DFT results

WC gives sodium (R-3m) an average DOS within approximately ±0.4 eV of the Fermi level of 0.449 states/eV per atom, an unscreened plasma energy averaged over polarisation directions of 6.195 eV, a ħω_p,ab of 6.195 eV, a ħω_p,c of 6.195 eV, a ρ_0λ averaged over transport directions of 13.99 10⁻¹⁶ Ω m² and a ρλ perpendicular to the c-axis of 13.99 10⁻¹⁶ Ω m². Experimentally, Na (Im-3m) has a plasma energy of 5.7 eV (Drude fit to optical data). Experimentally, Na (bcc, Im-3m) has a plasma energy of 5.71 eV (optical). PBEsol predicts that Sc_Ti (site 2 of 3) in Ti4Pt4Ge3Si (Amm2) (1 in 8) has a unit-cell parameter a of 4.187 angstrom, a cell parameter along the b axis of 8.380 angstrom, a cell length c of 11.86 angstrom, a mean distance between the dopant and its 4 nearest neighbours of 2.618 angstrom and a relative change in volume per atom of 1.228 %. PBEsol gives the (100) facet of Al2GaAs3 (I-4m2) (4.0 Å film) an ionization potential of 5.5 eV. PBE+D3(BJ) predicts that AlAsS2Se2 (P-4) has a unit-cell parameter a of 6.108 angstrom and a cell length c of 8.366 angstrom. PBE0 predicts that wurtzite LiBr (P63mc) has a calculated widest gap in the density of states around E_F of 6.895 eV and a calculated HOMO-LUMO gap of 6.895 eV. When LiBr (Fm-3m) is measured, the band gap is 7.6 eV. r2SCAN predicts that N_O (4-fold site) in Ba2SrSn3O9 (P-3m1) (1 in 18) has a calculated widest gap in the density of states around E_F of 0.743 eV and a calculated HOMO-LUMO gap of 0.743 eV. PBEsol gives Si2GeSn (Cm) an average volume per atom of 19 Å^3/atom. PBEsol predicts that a 2D slab of alpha-molybdenum trichloride (C2/m) (1 layer) has an ionization potential of 5.3 eV.